* C6H4BBrO2 (#15): r2SCAN+D3(BJ) atomic volume 11.7 Å³ per atom [observed: volume = 12.09 Å³/atom (120 K, diffraction)]
* Zr2TiRh3 (Immm): DFT-PBEsol atomic volume 16.7 Å³ per atom
* Sr2CaLaNi8 (#160), under an applied pressure of 8 GPa: DFT-PBEsol atomic volume 14.6 Å³ per atom
* Y2Ru2Ga3 (C2/m): DFT-PBEsol atomic volume 18.3 Å³ per atom
* In2PSb (#115), under an applied pressure of 4.5 GPa: MACE-MPA-0 (machine-learned potential) atomic volume 23.3 Å³ per atom
* Zr3RuZn2 (I4/mmm), I4/mmm order with 67% unlike pairs: MACE-MPA-0 (machine-learned potential) atomic volume 18.2 Å³ per atom
* FeIn2SnO6 (#148), (10-10)-layered antiferromagnetic order: DFT-PBEsol atomic volume 12.4 Å³ per atom
* La5PAs4 (Immm): DFT-PBEsol atomic volume 28.1 Å³ per atom